Calculated properties

Compound	Symmetry	Theory	Average volume per atom [Å³ per atom]	lab value
LiSn3SbTe5	R3m, rhombohedral	r²SCAN+rVV10	30.6	-
YMn2Ge2	I4/mmm, tetragonal	GGA-PBEsol	16.1	-
Mg3TeS2	P6_1, hexagonal	r²SCAN	25.9	-
CuP2O6 (copper(II) metaphosphate)	I-42d, tetragonal	r²SCAN	13.6	CuP2O6 (C2/c): volume = 11.86 Å³/atom (diffraction)
Ba(BF4)2 (barium tetrafluoroborate)	C2/m, monoclinic	HSE	13.1	volume = 12.61 Å³/atom (200 K, diffraction)
Gd6PtAg2	P-62m, hexagonal	r²SCAN	27.5	-
Ba2OSe	R-3m	r²SCAN	28.1	-
B3O4Cl	I4_1, tetragonal	GGA-PBE	24.5	-
VSiF6	P-31c, trigonal	r²SCAN+U	11.0	-
Tl2Hg3Te4	P4_2/nnm, tetragonal	r²SCAN+rVV10	32.7	Tl2Hg3Te4 (C2/c): volume = 31.42 Å³/atom (293 K, diffraction)
half-Heusler TiFeSb	-	GGA-PBE	17.7	-
MgMnO2	R-3m, rhombohedral	r²SCAN+U	10.2	-
CsPd2Sb2	I4/mmm, tetragonal	r²SCAN+rVV10	29.3	-
Y2Cu2BeSi3	Amm2, orthorhombic	r²SCAN	16.3	-
Cu3Ge4TcO12	R-3	r²SCAN	9.7	-
VI2Br	Cmcm, orthorhombic	r²SCAN+rVV10	32.8	-
La2FeAlO6	R-3, rhombohedral	r²SCAN+U	11.6	-
KVBr3	P6_3/mmc, hexagonal	r²SCAN+U	30.0	-
Mn3CrRh4Te4	P-4m2, tetragonal	r²SCAN	19.3	-
B8 magnesium telluride	-	GGA-PBE	26.7	MgTe (P63mc): volume = 32.42 Å³/atom (diffraction)
TlCrCl3	Cc, monoclinic	r²SCAN+U	25.7	-
ordered Rb0.75K0.25Br	Pm-3m, cubic	r²SCAN	40.3	-
KMn3O6	Cm, monoclinic	r²SCAN	14.0	-
MnBrCl	Pna2_1, orthorhombic	r²SCAN+U	24.6	-